DFT results

formula	space group	case	expt.	method	remark	result
α-V2Cu3O8	P-1	C on the O site (C_{O}) (site 2 of 4), 1 out of 16	undoped V2Cu3O8 (P-1): band gap 2.18 eV (powder, diffuse reflectance)	r2SCAN+D3(BJ)-ATM	-	calculated maximum gap around the Fermi energy 0.296 eV; calculated occupied-unoccupied gap 0.045 eV
triclinic PbCs2O2	P-1	-	-	PBE0	-	calculated maximum gap around the Fermi energy 3.390 eV; calculated occupied-unoccupied gap 3.390 eV
trigonal ordered In0.75Ga0.125Al0.125N	P3m1	neutral He at an interstitial site (He_{i}), 32-site supercell	-	HSE06@PBE	-	calculated maximum gap around the Fermi energy 1.438 eV; calculated occupied-unoccupied gap 1.438 eV
tetragonal HfSiO4	I41/amd	Ru on the Si site (Ru_{Si}), 1 out of 8	undoped HfSiO4 (amorphous): band gap 6.0 eV	DD-PBE0	-	calculated maximum gap around the Fermi energy 3.014 eV; calculated occupied-unoccupied gap 3.014 eV; net spin magnetic moment per cell 2 μB; largest atomic spin magnetic moment 1.100 μB
monoclinic GaZnAgS3	Cm	-	-	GW (G0W0 from r2SCAN)	-	calculated maximum gap around the Fermi energy 2.012 eV; calculated occupied-unoccupied gap 2.012 eV
monoclinic ordered AlP0.8As0.2	Cm	neutral F at an interstitial site (F_{i}), 50-site supercell	-	DFT-LDA	-	calculated maximum gap around the Fermi energy 1.382 eV; calculated occupied-unoccupied gap 0.000 eV
hexagonal GaTe	P63/mmc	P on the Ga site (P_{Ga}), doped with 6.25% phosphorus	GaTe (P63/mmc): smallest direct gap 1.45 eV (film, optical transmission)	r2SCAN0	-	calculated maximum gap around the Fermi energy 1.845 eV; calculated occupied-unoccupied gap 1.845 eV
hexagonal NbLiO2	P63/mmc	Mn on the Nb site (Mn_{Nb}), 1 out of 8	-	HSE06 hybrid DFT	doubtful	calculated maximum gap around the Fermi energy 0.588 eV
triclinic Na2BSO4F3	P-1	Pb on the Na site (Pb_{Na}) (next to 3 F and 3 O), 1 out of 8	-	DFT-LDA	-	calculated maximum gap around the Fermi energy 3.426 eV; calculated occupied-unoccupied gap 0.645 eV
RhClI2	-	Te substituting for I in a sheet, 1 in 16	-	N12	doubtful	calculated maximum gap around the Fermi energy 0.632 eV
Ba3Y2MoO9	P-3m1	neutral O vacancy (6-fold site), 30-atom cell	-	HSE06 hybrid DFT	-	calculated maximum gap around the Fermi energy 1.605 eV; calculated occupied-unoccupied gap 0.150 eV; net spin magnetic moment per cell 2 μB; largest atomic spin magnetic moment 0.747 μB
cubic WO3	-	Pt on the W site (Pt_{W}), doped with 25% platinum	WO3 (P21/c): band gap 2.8 eV (n-type)	DFT-LDA	-	calculated maximum gap around the Fermi energy 1.418 eV; calculated occupied-unoccupied gap 0.000 eV
La2STe2	Cmc21	Bi substituting for Te (10-fold site), 1 in 12	-	HSE06 hybrid DFT	-	calculated maximum gap around the Fermi energy 0.976 eV; calculated occupied-unoccupied gap 0.976 eV; net spin magnetic moment per cell 1 μB; largest atomic spin magnetic moment 0.431 μB
trigonal V2MnBaLi2O8	P-3	-	-	DFT (PBEsol)	doubtful	calculated maximum gap around the Fermi energy 1.164 eV
monoclinic Tl2MgCl4	C2/m	-	-	RS-DDH	-	calculated maximum gap around the Fermi energy 5.189 eV; calculated occupied-unoccupied gap 5.189 eV
monoclinic ZrI4	C2/c	neutral vacancy on the Zr sublattice (V_{Zr}), 40-site supercell	-	HSE06+D3(BJ)	-	calculated maximum gap around the Fermi energy 1.728 eV; calculated occupied-unoccupied gap 1.728 eV